Simulation summary

| Crystal | Symmetry | Theory | Birefringence δ | Index of refraction (n) | observed |
|---|---|---|---|---|---|
| Ga2I3 | R-3, #148 | r2SCAN, of the electrons alone, at long wavelengths | 0.145 | 2.274 | - |
| LiSiF5 | C2/c, #15 | r2SCAN, of the electrons alone, at long wavelengths | 0.022 | 1.383 | - |
| Zn2(TeO3)Cl2 | Pccn, #56 | r2SCAN, of the electrons alone, at long wavelengths | 0.026 | 1.831 | - |
| ThCu2P2 | P-3m1, #164 | r2SCAN, of the electrons alone, at long wavelengths | 0.328 | 4.601 | - |
| LiTa(BO3)2 | R-3, #148 | HSE06, of the electrons alone, at long wavelengths | 0.207 | 1.823 | - |
| molybdomenite (PbSeO3) | - | r2SCAN, of the electrons alone, at long wavelengths | 0.118 | 2.106 | refractive index 2.12 (mineral optics) |
| LiVIrGa | F-43m, #216 | r2SCAN, of the electrons alone, at long wavelengths | 0.000 | 5.540 | - |
| Sn3TeI2Br2 | P-3m1 | r2SCAN, of the electrons alone | 0.706 | 2.879 | - |
| scheelite-type AgReO4 | - | r2SCAN, of the electrons alone, at long wavelengths | 0.015 | 2.127 | - |
| Cs2AlBS4 | C2, #5 | r2SCAN, of the electrons alone, at long wavelengths | 0.185 | 1.868 | - |
| BaYCuTe3 | Cmcm, #63 | r2SCAN, of the electrons alone, at long wavelengths | 0.188 | 2.850 | - |
| Sr3As11P3 | P21, #4 | r2SCAN, of the electrons alone, at long wavelengths | 0.240 | 3.161 | - |
| BaMgS2 | Cmc21, #36 | r2SCAN, of the electrons alone, at long wavelengths | 0.025 | 2.099 | - |
| ThAg2As2 | R-3m, #166 | HSE06, of the electrons alone, at long wavelengths | 0.519 | 4.010 | - |
| Na3PS4 | Pmn21, #31 | r2SCAN, of the electrons alone, at long wavelengths | 0.018 | 1.784 | - |
| TlIO3 | R3m, #160 | r2SCAN, of the electrons alone, at long wavelengths | 0.162 | 2.130 | TlIO3 (phase not stated): refractive index 1.87 (at 532 nm, along c, 298 K) |
| NaNbBr2Cl6 | P-1, #2 | r2SCAN, of the electrons alone | 0.435 | 1.945 | - |
| NaSbP2Se6 | P21, #4 | r2SCAN, of the electrons alone, at long wavelengths | 0.190 | 2.780 | - |
| K3Mg2Cl7 | I4/mmm, #139 | r2SCAN, of the electrons alone, at long wavelengths | 0.007 | 1.595 | - |
| NaInSi2O6 pyroxene | - | HSE06, of the electrons alone, at long wavelengths | 0.007 | 1.666 | refractive index 1.693 (at 589 nm, petrographic microscope) |
| Na2AgBi | Cmcm, #63 | r2SCAN, of the electrons alone, at long wavelengths | 1.045 | 3.584 | - |
| Hg(IO3)2 | P21/c, #14 | r2SCAN, of the electrons alone, at long wavelengths | 0.284 | 2.142 | - |
| CaBiO2I | Cmcm, #63 | HSE06, of the electrons alone, at long wavelengths | 0.122 | 2.140 | - |
| KLiTiO3 | C2/c, #15 | HSE06, of the electrons alone, at long wavelengths | 0.189 | 1.785 | - |